Simulation summary

DFT-PBE predicts that rhombohedral AlH3 (aluminum hydride) [R-3c] (20 GPa) has a calculated smallest direct gap of 3.704 eV. Measurements on AlH3 (R-3c) at ambient pressure find an optical gap of 3.72 eV (powder, UV-vis diffuse reflectance absorption edge).